Calculated properties

DFT-r2SCAN run on CoCuInSb (space group P2/m) finished: average distance from the Cu site to its 8 nearest neighbors = 2.617 Å
DFT-PBEsol run on holmium monoselenide (space group I4/mmm), ε_[100] = +2%, uniaxial (remark: doubtful: the result may have an error that comes from the set-up or the analysis) finished: d_min(Ho–first shell) = 2.873 Å
DFT-HSE06 run on Y4Ni3Pt (space group P4/mmm), lattice fixed to that of Y4Rh3Pt finished: calculated bandgap = 0.0 eV
rVV10 run on MnGeF4 (space group R-3m) finished: effective mass of electrons = 0.63 m0
DFT-PBEsol run on KAlSiO4 (space group I-4), -1.5% biaxial strain in the (001) plane finished: photon energy at which the absorption coefficient reaches 10 μm⁻¹ = 6.674 eV, 589 nm reflectivity = 5.200 %, index of refraction at 589 nm = 1.591, extinction coefficient at 589 nm = 0.000, index of refraction at 193 nm = 1.901, extinction coefficient at 193 nm = 0.110 [experiment: unstrained KAlSiO4 (kaliophilite): refractive index = 1.532 (at 589 nm)]
mBEEF run on Zr2MoTe6 (space group C2/m) finished: mean density of states in a window of roughly ±0.2 eV centred on EF = 0.718 states/eV per atom
DFT-r2SCAN run on BaCaMg4As4 (space group Cmme) (remark: doubtful) finished: mh* (harmonic average over directions) = 0.446 m0
DFT-HSE06 run on CaSnS3 (space group Cmcm), on the lattice of SrSnS3 finished: calculated bandgap = 1.2 eV [experiment: CaSnS3 (orthorhombic, Pnma): band gap = 1.72 eV (film)]
DFT-PBEsol run on HfGeSi2O8 (space group P3), -1.6% biaxial strain parallel to (0001) finished: effective mass of electrons = 0.64 m0
r2SCAN+rVV10 run on C7H5NO5 (space group P-1), +1.6% biaxial strain parallel to (100) finished: atomic volume = 10 A^3/atom [experiment: unstrained C7H5NO5 (P-1): volume = 10.21 Å³/atom (298 K, diffraction)]
DFT-r2SCAN run on Y3Ni2MnAl3 (space group P-62m), -2.25% equibiaxial strain in (0001), other strain components zero finished: mean density of states in a window of roughly ±0.2 eV centred on EF = 0.608 states/eV per atom, spin polarization around the Fermi energy = 18.67 %, largest single-site spin moment (m_max) = 3.076 Bohr magnetons
DFT-PBEsol run on MgAg2SnTe4 (space group Fmm2) finished: energy relative to the I-4 ordering = 5.158 meV per atom
DFT-r2SCAN run on Zn2Ge2PAs3 (space group P1), ε_[100] = -2%, uniaxial finished: ΔE vs. the undeformed cell = 3.208 meV per atom, uniaxial stress (tension positive) = -2.298 GPa
rSCAN run on Ba2AlSiP (space group P21/m) finished: mh* (harmonic average over directions) = 0.303 m0
GW (G0W0@HSE06) run on Ti3Pt4Bi4 (space group I-42m) finished: calculated smallest direct gap = 1.427 eV
r2SCAN+rVV10 run on FeN3O3Br (space group P63mc), at 2 GPa (remark: doubtful) finished: effective mass of electrons = 4.79 m0